First-principles data

Compound & Space group & experimental value & Theory & Remark & Result \\
\hline
perovskite NdRhO3 & Pnma & volume 12.01 Å³/atom (294 K, diffraction) & r²SCAN & - & volume 12.2 Å³ per atom \\
K2TlNpS4 & P2/m, #10 & - & r²SCAN+rVV10 & - & mean electron mass 4.40 electron masses \\
SmHCl2 & R3m, #160 & - & HSE06 & 4f levels left out & calculated band gap 5.32 eV \\
Ra2PmRuO6 & Fm-3m, #225 & - & r²SCAN & - & distance to the next valence band of its spin 0.20 eV \\
Ba2InBiSb & P21/m, #11 & - & r²SCAN+rVV10 & - & resistivity times mean free path along worst axis 483 ×10⁻¹⁶ Ω m² \\
TlMnVSe3 & Cmcm, #63 & - & r²SCAN & - & net moment 0.00 μB per atom \\
Sr2CaRuO6 & I4/m, #87 & - & HSE06 & - & calculated least direct gap 0.92 eV \\
C8H11N4NaO8 & P-1, #2 & - & r²SCAN+rVV10 & - & elastic constant (C44) 25.4 GPa; elastic constant (C55) 3.0 GPa; elastic constant (C66) 4.5 GPa; elastic constant (C14) 1.9 GPa; elastic constant (C15) -0.1 GPa; elastic constant (C16) 1.0 GPa \\
Ca3AgSn2 & Pnma & - & r²SCAN & - & plasma frequency 1.67 eV; rms Fermi velocity 2.85 ×10⁵ m/s; resistivity times mean free path 52.8 ×10⁻¹⁶ Ω m²; lowest plasma frequency 1.18 eV; highest plasma frequency 2.32 eV; resistivity times mean free path along best axis 28.9 ×10⁻¹⁶ Ω m² \\
Bi2TiO5 & Cmc21 & - & r²SCAN shifted to the HSE06 gap & - & refractive index at 589 nm (along a) 2.30; refractive index at 589 nm (along b) 2.28; refractive index at 589 nm (along c) 2.27 \\
CaYbNBr & R3m & - & r²SCAN & - & quadrupole coupling size (N) 0.438 MHz; highest NQR line (N) 0.329 MHz; field gradient Vzz (Br) 10.4 ×10²¹ V/m²; field gradient's asymmetry (Br) 0.00; quadrupole coupling size (Br) 77.6 MHz; highest NQR line (Br) 38.8 MHz \\
Ca2Au6Si3 & P-62m, #189 & - & r²SCAN & - & shear modulus 28.2 GPa; Young's modulus 76.8 GPa; Poisson ratio 0.36; density 10.3 g/cm³; hydrostatic bulk modulus 92.5 GPa; universal anisotropy index 0.50 \\
Y4MgRh3O12 & P-1 & - & HSE06 & - & sizes of the largest moments within atomic spheres (Rh) 0.50 μB \\
Sc6MgNi2 & Immm, #71 & - & r²SCAN & - & states at the Fermi level per eV per atom of its element (Sc 3d) 1.32; states at the Fermi level per eV per atom of its element (Ni 3d) 0.36 \\
BaCo4Sn6 & I-42m, #121 & - & r²SCAN & - & electrons per atom (filled shells, Ba 5p) 5.9; band centre from the Fermi level (filled shells, Ba 5p) -13.55 eV; electrons per atom (filled shells, Co 3d) 8.0; band centre from the Fermi level (filled shells, Co 3d) -1.74 eV; electrons per atom (filled shells, Sn 5s) 1.5; band centre from the Fermi level (filled shells, Sn 5s) -7.64 eV \\
YSbTe & I4/mmm, #139 & - & HSE06 & - & calculated band gap 0.00 eV \\